NaSbSeTe, sheet, -2.4% uniaxial strain along the shortest lattice vector / PBEsol / calculated minimum direct band gap 0.436 eV
Mn₃SnC in R3̄m, rhombohedral / MACE-MPA-0 (machine-learned potential) (remark: doubtful) / formation energy -0.10 eV/atom
TaB in Fm3̄m, cubic / RPBE / electronic DOS in a window of about ±0.2 eV centered on the Fermi energy 0.190 states/eV per atom / average band velocity magnitude at EF 6.095 10⁵ m/s
SrFe₂P₄O₁₄ in P1̄, triclinic, (001) in-plane biaxial strain of -3% / vdW-DF-cx (remark: not the ground state) / magnetization M 0.48 μB/atom
Sr₂AlNbO₆ in P4/mmm, tetragonal / WC (remark: doubtful: it includes the strain energy of another functional's geometry) / formation energy -3.05 eV/atom
ordered W₀.₅Mo₀.₅Se₂, sheet, +2% in-plane biaxial strain / r2SCAN / ionization energy 5.54 eV
LiMn₂N₂F₂ in Cm, monoclinic / PBE (remark: not the ground state; doubtful) / CBM effective mass 3.39 m₀
V₄N in Pm3̄m, cubic / PBE / electronic DOS in a window of about ±0.2 eV centered on the Fermi energy 1.234 states/eV per atom
AgNiCu₂ in P4mm, tetragonal, constrained to the CoNiCu₂ lattice / PBEsol (remark: doubtful) / electronic DOS in a window of about ±0.2 eV centered on the Fermi energy 0.449 states/eV per atom
NbZrSiO6 in P3m1 / WC / electronic DOS in a window of about ±0.2 eV centered on the Fermi energy 0.632 states/eV per atom
orthorhombic MgSiN₂, constrained to the MnSiN₂ lattice / mBJ / CBM effective mass 0.39 m₀
ordered Mg₀.₅Zn₀.₅O in C2/m, monoclinic, ε_[100] = -2.4%, uniaxial / MACE-MPA-0 (machine-learned potential) / energy relative to the unstrained structure 4.517 meV per atom / σ (uniaxial, tension positive) -6.026 GPa
GaInAsSb in C2/m, monoclinic / PBEsol / electronic DOS in a window of about ±0.2 eV centered on the Fermi energy 0.378 states/eV per atom
MnCdTe₂ in R3m, rhombohedral, ferromagnetic order / PBE / atomic volume 33.8 Å³/atom
α-Li₂O, (110) in-plane biaxial strain of +2.4% / r2SCAN / atomic volume 8.2 Å³/atom [experimental value: unstrained Li2O (Fm-3m): volume = 8.19 Å³/atom (diffraction)]
Co2VO3F3 in Pmn21 / PBE+U / largest local magnetic moment (spin contribution) 2.740 Bohr magnetons
D022 VAl₃ / PW91 / average band velocity magnitude at EF 2.106 10⁵ m/s
ZrVP2Cl2, sheet / revPBE (remark: doubtful: it includes the strain energy of another functional's geometry) / formation energy -0.74 eV/atom
K₂AgAlCl₆ in Fm3̄m, cubic, (001) in-plane biaxial strain of -0.8% / PET-MAD-S 1.6+D3(BJ) (machine-learned potential) / atomic volume 24.5 Å³/atom
CsMg₂V₃O₁₀ in P4/mmm, tetragonal / PBE+U / largest local magnetic moment (spin contribution) 0.000 Bohr magnetons
C15 LuAl₂, (001) in-plane biaxial strain of +0.75% / PBE / mass density 6.435 g/cm3 / mean NN distance 2.904 Å / minimum distance from Lu to its nearest neighbors 3.213 Å / longest Lu bond length in the first coordination shell 3.373 Å / out-of-plane strain normal to (001) -0.312 % [experimental value: unstrained LuAl2 (Fd-3m): density = 6.552 g/cm³ (X-ray density)]
SrSi2 in R-3m, on the lattice of CaSi2 / PBEsol (remark: without LO-TO splitting) / top zone-centre optical mode 431 cm-1
Cd4ZnS3Se2 in R3m, +2.4% biaxial strain in the (0001) plane / PBEsol / directional harmonic mean hole mass ⟨1/mh*⟩⁻¹ 0.238 m₀ / energy relative to the unstrained structure 7.632 meV per atom / avg. in-plane stress (+ = tension) 2.175 GPa
GaAlSbBi in P3m1, trigonal, (0001) in-plane biaxial strain of +1.5% / WC / calculated energy gap 0.00 eV